Formula, Space group, Case, Theory, Calculated minimum direct band gap [eV], measured
Hf2 Nb1 S12 V5, P1, +3.6% biaxial strain in the (001) plane, DD-r2SCANH+SOC, 1.222, -
CsRbSn2O3, R-3m, -0.8% biaxial strain in the (10-10) plane, r2SCAN+D3(BJ), 1.298, -
Be1 Cd1 P4 Si2, I-4, -, DFT (PBEsol), 1.319, -
Ba2 Cd1 O6 Se1, Fm-3m, -, hybrid DFT (HSE06), 1.752, -
F1 Sc1 Se1, C2/m, -, LMBJ, 2.450, -
BaNb2O6, C2/m, on the lattice of SrNb2O6, hybrid DFT (HSE06), 5.056, "unstrained BaNb2O6 (C2221): band gap 3.77 eV (powder, diffuse reflectance)"
Pb1 Se3 Sr1 Te1 Zn2, Pm, -, DFT (r2SCAN), 1.850, -
ZrPd2O6, P-31m, -1% uniaxial strain along [1-100], ωB97X, 7.812, -